First-principles data

compound, symmetry, system, theory, remark, computed smallest direct gap [eV], lab value
PbTe, P63/mmc, -1.5% biaxial strain in the (0001) plane, B3PW91, "doubtful: the run may have ended in a false, metastable or unconverged electronic or spin state", 0.742, "unstrained PbTe (rocksalt, Fm-3m): smallest direct gap = 0.32 eV (300 K)"
In2 N3 Y1, "Immm, orthorhombic", -, DFT-LDA, -, 0.479, -
zincblende Si0.5Ge0.5, "F-43m, cubic", -, hybrid DFT (HSE06), -, 2.840, -
cesium tetrafluoroaluminate, "I-4m2, tetragonal", -, DFT-LDA, -, 6.767, -
high-temperature clinoenstatite (magnesium metasilicate), -, "+3% (001) biaxial strain, out-of-plane dimension fixed", PBE0, -, 7.245, "unstrained MgSiO3 (enstatite, Pbca): band gap = 8.8 eV (300 K, normal-incidence specular reflectance)"
Ba1 Mg1 O6 Sr1 Te1, "F-43m, cubic", -, DFT (PBEsol), -, 1.555, -
Al1 In1 Se1 Te1, "P3m1, trigonal", +0.8% (0001) biaxial strain, HSE06@PBE, -, 1.003, -
lanthanum scandate, "Pnma, orthorhombic", with the lattice vectors of LaLuO3, HSE03, -, 5.419, unstrained LaScO3 (Pnma): band gap = 6.0 eV (onset of optical conductivity)
KLaZr2O6, I-42m, +4.5% biaxial strain in the (100) plane, PBE0@PBE, -, 6.186, -
ordered Sc0.5Al0.5N, "C2/m, monoclinic", -, DFT (r2SCAN), -, 1.610, -
Cr1 In2 O6, "P-31m, trigonal", -3% uniaxial deformation along [0001], DFT (PBEsol), -, 0.575, -
SnS2, I-42d, -, GW (G0W0@PBE), -, 2.655, SnS2 (P-3m1): smallest direct gap = 2.88 eV (optical measurement)
TaNO, C2/m, +0.8% biaxial strain in the (001) plane, DFT (r2SCAN), -, 2.821, "unstrained TaNO (C2/m): smallest direct gap = 2.59 eV (powder, optical)"
LaB2O4Cl, P-1, -, HSE06@PBE, -, 7.412, -
ordered MoS0.25Se1.75, "Pm, monoclinic", -1.5% (001) biaxial strain, r2SCAN+rVV10, -, 1.229, -
alpha-LiAlO2, R-3m, +2.4% biaxial strain in the (0001) plane, HSE06@PBE, -, 7.737, -
Au2 K2 N3 P1 Zr2, "Fmm2, orthorhombic", with the lattice vectors of Rb2Au2Zr2PN3, DFT (PBE), -, 0.795, -
SrAs2O6, P-31m, -, HSE06@PBE, -, 5.241, -
Ca2 Hf1 O6 Sn1, "Fm-3m, cubic", with the lattice vectors of Sr2HfSnO6, PBE0@PBE, -, 5.626, -
HfTiO4, Pmmn, at 4 GPa, optB88-vdW, -, 2.242, -
Hf1 O8 Sn2 Zr1, "Pmmm, orthorhombic", -, HSEsol, -, 3.271, -
lithium indium oxide, "P-6m2, hexagonal", -, GW (G0W0@PBE), -, 1.865, -
Pb5 S2 Se1 Te2, "R3m, rhombohedral", -, DFT-LDA, -, 0.646, -
Mg2Zn2SeTe3, Pmm2, -, PBE0@PBE, -, 2.752, -
SnBr4, P21/c, at 2 GPa, DFT-LDA, -, 2.028, -
Cs2 F6 Ga1 Na1, "Fm-3m, cubic", -, mBJ, -, 8.918, -
cubic ZrO2, Fm-3m, at 3 GPa, DFT (PBEsol), -, 3.792, "ZrO2 (monoclinic, P21/c) at ambient pressure: smallest direct gap = 5.3 eV (electron energy loss spectroscopy)"
fluorite TiO2, Fm-3m, -, hybrid DFT (HSE06), -, 3.260, "TiO2 (anatase, I41/amd): smallest direct gap = 3.5 eV"
ScBCO, -, sheet, HSE03, -, 1.001, -
GaB2AsSb2, Imm2, -, PBEsol0, -, 2.585, -
Al1 In3 N6 Y2, "Cm, monoclinic", -, WC, -, 0.499, -
T2-MgAl2C2, P-3m1, -, rSCAN, -, 3.393, -